First-principles data

CaTiO₃ (calcium titanium oxide) in Pm3̄m, no. 221, at the lattice parameters of CaSnO₃ by DFT-PBE => electron effective mass m* 0.65 m_0
layered perovskite Na₂La₂Ti₃O₁₀ by WC => electron effective mass m* 0.57 m_0
ZrV2N3 in I4/mmm, on the lattice of ZrTi2N3 by DFT-PBEsol => mean NN distance 2.026 angstrom, mean bond length between the V site and its 6 nearest neighbours 2.170 angstrom
YScSi₂O₇ in C2, no. 5, ε_biax = +1.5% in the (001) plane by DFT-PBE => V/N 12.7 Å3/atom
ordered Ge₁.₅Si₁.₅N₄ in Pm, no. 6, ε_biax = +1% in the (010) plane by DFT-PBEsol => electron effective mass m* 0.37 m_0
WN (tungsten nitride) in P6₃/mmc, no. 194 by DFT-PBE => V/N 10.2 Å3/atom [experiment: WN (P-6m2): volume 10.23 Å³/atom (diffraction)]
ordered Nb₀.₅Ta₀.₅Mo in Fm3̄m, no. 225 by PET-MAD-S 1.6 (machine-learned potential) => bulk modulus K 160 GPa
Al₃P₂As in P3m1, no. 156, uniaxial strain ε = +1.5% along [0001] by DFT-PBEsol (remark: without LO-TO splitting) => highest optical phonon frequency at Γ 426 1/cm